DFT results

| Compound | Symmetry | System | lab value | Method | Remark | Result |
|---|---|---|---|---|---|---|
| (Ca, Si) co-doped layered hexagonal GaN with 16.7% Ca and 16.7% Si on the cation sites, layers held flat | - | fully relaxed, single Ga₃₂Ca₈Si₈N₄₈ SQS | - | DFT-LDA | not checked against measurements | lattice constant a 3.375 Å; cell parameter c 4.548 Å |
| layered hexagonal (held flat) Al0.67Sc0.33N with Ca on 6.25% of the cation sites and compensating vacancies on 2.08% of the N sites | - | stress-free, one quasi-random Al29Sc16Ca3N47 cell | - | DFT (r2SCAN) | not checked against measurements | lattice constant a 3.494 Å; cell parameter c 4.310 Å |
| 180° DW on (21-30) in wurtzite-type Al₀.₉₁₇Ga₀.₀₈₃N | - | IDB* with kinks 2.5 u.c. apart, migration step = shift of the existing kinks, one random sample, N = 216 sites | - | r2SCAN+rVV10 | - | a_single-domain 3.109 Å; single-domain lattice constant c 4.993 Å |
| NbS | P-6m2 | - | a = 3.35, c = 3.2 Å (diffraction) | RPBE | - | a 3.323 Å; cell parameter along the c axis 3.336 Å |
| HfO₂:(Al,V) in the polar Pca2₁ phase, on 6.25% and 6.25% of cation sites respectively | - | fully relaxed, single Hf₂₈Al₂V₂O₆₄ SQS | - | DFT (PBEsol) | not checked against measurements | lattice constant a 5.285 Å; lattice parameter b 4.964 Å; cell parameter c 5.026 Å |
| NaCl-type GaN with Sc substituting 20.8% of the cations | - | fully relaxed, single Ga₃₈Sc₁₀N₄₈ SQS | - | DFT (PBEsol) | - | lattice constant a 4.280 Å |
| wurtzite Al₀.₇₅Sc₀.₂₅N co-doped with Ca (4.17% of cation sites) and Hf (4.17% of cation sites) | - | fully relaxed, single Al₃₂Sc₁₂Hf₂Ca₂N₄₈ SQS | - | DFT-LDA | not checked against measurements | lattice constant a 3.253 Å; cell parameter c 4.955 Å |
| anatase TiO2 with 1 Hf for Ti in 8 formula units | - | (101) film at 0% biaxial strain, space group P-42m, the ideal anatase cell's axes | - | DFT (PBEsol) | not checked against measurements | a 3.795 Å; b 3.795 Å; unit-cell edge length c 9.704 Å; V_cell/Z 34.93 Å^3 |
| (Ca, Ta) co-doped layered hexagonal GaN with 4.17% Ca and 2.08% Ta on the cation sites, layers held flat | - | fully relaxed, single Ga₄₅Ca₂TaN₄₈ SQS | - | DFT (PBEsol) | not checked against measurements | lattice constant a 3.345 Å; cell parameter c 4.693 Å |
| ZB AlN containing 16.7% erbium (cation basis) | - | fully relaxed, single Al₄₀Er₈N₄₈ SQS | - | r2SCAN+rVV10 | not checked against measurements | lattice constant a 4.501 Å |
| HfO₂:(Gd,F) in the polar Pca2₁ phase, 3.12% cation-site Gd and 1.56% anion-site F | - | fully relaxed, single Hf₃₁GdO₆₃F SQS | - | r2SCAN+rVV10 | not checked against measurements | lattice constant a 5.242 Å; lattice parameter b 5.031 Å; cell parameter c 5.059 Å |
| ZB GaN containing 25% erbium (cation basis) | - | fully relaxed, single Ga₃₆Er₁₂N₄₈ SQS | - | DFT-LDA | not checked against measurements | lattice constant a 4.622 Å |